First-principles data

| compound | space group | case | theory | remark | result | experiment |
|---|---|---|---|---|---|---|
| rutile MnF2 | - | - | revTPSS | - | volume 13 Å³ per atom | volume 13.11 Å³/atom (diffraction) |
| α-CdSO4 | - | - | PBE+D3 | - | calculated band gap 3.2 eV | - |
| sylvanite (AgAuTe4) | - | - | rev-vdW-DF2 | the same as without the splitting, since it is a metal in rev-vdW-DF2 | highest phonon at Γ with LO-TO splitting 162 cm⁻¹ | - |
| Ag5IO6 | R-3c | - | vdW-DF3-opt2 | - | energy of formation -0.3 eV per atom | - |
| tetragonal Na2ZnGe2Se6 | No. 140 | on the r2SCAN+rVV10 structure | B3LYP | - | calculated least direct gap 2.70 eV | - |
| tetragonal BiCuOSe | No. 129 | - | PBE | - | energy of formation -0.6 eV per atom | - |
| cubic Tl3VS4 (thallium vanadium sulfide) | No. 217 | - | LAK | - | volume 30 Å³ per atom | volume 26.41 Å³/atom (diffraction) |
| B2 RuGa | Pm-3m | - | LDA | - | lattice constant a 2.966 Å | a = 3.01 Å (diffraction) |